Simulation summary

When ordered YSc0.5Al0.5N2 in P2/m, monoclinic is calculated with DFT (LDA), the formation energy is -1.91 eV atom⁻¹.
When KAgCl2 in P4/mmm, tetragonal is calculated with vdW-DF, the formation energy is -1.52 eV atom⁻¹.
When La2AgPbSi2 in Imm2, orthorhombic is calculated with optB88-vdW (remark: doubtful: it includes the strain energy of another functional's geometry), the formation energy is -0.39 eV atom⁻¹.
When ordered InTe0.25Se0.5S0.25 in P3m1, trigonal is calculated with PBE+D3(BJ), the formation energy is -0.43 eV atom⁻¹.
When ZrHfO4 in P-4m2 is calculated with LAK (remark: doubtful: it includes the strain energy of another functional's geometry), the formation energy is -3.84 eV atom⁻¹.
When CaSrHfTiO6 in F-43m is calculated with MACE-MPA-0 (machine-learned potential), the formation energy is -3.36 eV atom⁻¹.
When SiAl2 in P6222 is calculated with RPBE, the formation energy is 0.16 eV atom⁻¹.
When orthorhombic WP2 is calculated with DFT (r2SCAN), the formation energy is -0.41 eV atom⁻¹.
We ran PET-OMat-S+D3(BJ) (machine-learned potential) on ordered Cs0.5K0.5GeCl3 in P4/mmm, tetragonal and found that its formation energy is -1.58 eV atom⁻¹.
Measurements on IrO2 (P42/mnm) find a formation enthalpy of -58 kcal/mol (298 K). When anatase IrO2 in I4_1/amd, tetragonal is calculated with r2SCAN+D3(BJ), the formation energy is -0.62 eV atom⁻¹.
When HfNbV2Se8 in P2/m is calculated with DFT (LDA), the formation energy is -0.76 eV atom⁻¹.
We ran PET-MAD-S 1.6 (machine-learned potential) on MoWS4 in P-3m1 (remark: doubtful: it includes the strain energy of another functional's geometry) and found that its formation energy is -0.96 eV atom⁻¹.
We ran DFT (r2SCAN) on Ti3AlC2 in P6_3/mmc, hexagonal and found that its formation energy is -0.93 eV atom⁻¹.
In the lab, MoC (phase not stated) shows a formation enthalpy of -8.368 kJ/mol, or -0.04336 eV/atom (298 K). When gamma'-MoC in P63/mmc is calculated with DFT (r2SCAN), the formation energy is -0.10 eV atom⁻¹.
We ran r2SCAN+rVV10 on Cr2GeO4F2 in Pnma, orthorhombic (remark: not the ground state; doubtful: it includes the strain energy of another functional's geometry) and found that its formation energy is -2.50 eV atom⁻¹.
When CoNi2Si6 in Cmcm, orthorhombic is calculated with PET-OMat-S (machine-learned potential), the formation energy is -0.41 eV atom⁻¹.
When La5ScO9 in P3m1 is calculated with DFT-PBEsol, the formation energy is -3.47 eV atom⁻¹.
We ran DFT (LDA) on a free-standing 2D crystal of VSnSe4 and found that its formation energy is -0.39 eV atom⁻¹.
We ran DFT (LDA) on Pd2Ni2GeSi3 in Pm (remark: doubtful: it includes the strain energy of another functional's geometry) and found that its formation energy is -0.52 eV atom⁻¹.
When ordered In0.5Ga0.5YN2 in P-42m, tetragonal is calculated with SevenNet-l3i5+D3(BJ) (machine-learned potential), the formation energy is -0.84 eV atom⁻¹.
We ran RPBE on Mg5CuO6 in P2/m, monoclinic (remark: doubtful: it includes the strain energy of another functional's geometry) and found that its formation energy is -2.20 eV atom⁻¹.
When PdCo2Ni in P4/mmm is calculated with DFT-PBEsol, the formation energy is 0.08 eV atom⁻¹.
We ran DFT-PBE on ordered Na0.75Li0.25I in R-3m, rhombohedral and found that its formation energy is -1.35 eV atom⁻¹.
When HfNbC2 in P4/mmm is calculated with DFT-PBE, the formation energy is -0.81 eV atom⁻¹.
We ran PET-OMat-S (machine-learned potential) on PdCo in R-3m, rhombohedral (remark: not the ground state) and found that its formation energy is 0.10 eV atom⁻¹.
Experiment gives K2SnCl6 (Fm-3m) a formation enthalpy of -1482 kJ/mol, or -1.707 eV/atom (powder, 298 K, experimental value quoted from the HSC Chemistry 8 database). When tetragonal K2SnCl6 is calculated with PET-OMAD-S (machine-learned potential), the formation energy is -1.51 eV atom⁻¹.
When Ni4AuCuSn2 in Amm2, orthorhombic is calculated with DFT-PBE (remark: doubtful: it includes the strain energy of another functional's geometry), the formation energy is -0.07 eV atom⁻¹.
When Fe5Co2Pt3 in P4/mmm is calculated with DFT-PBE, the formation energy is -0.13 eV atom⁻¹.
When CaVFeO4 in Pnma is calculated with PBE+U, the formation energy is -2.51 eV atom⁻¹.
We ran PET-MAD-S 1.6 (machine-learned potential) on TiGe in R-3m and found that its formation energy is -0.33 eV atom⁻¹.
When TaWMoP3 in Cm, monoclinic is calculated with PET-OMAD-S (machine-learned potential), the formation energy is -0.75 eV atom⁻¹.
When ordered AlP0.5As0.5 in R3m, rhombohedral is calculated with SevenNet-l3i5 (machine-learned potential), the formation energy is -0.57 eV atom⁻¹.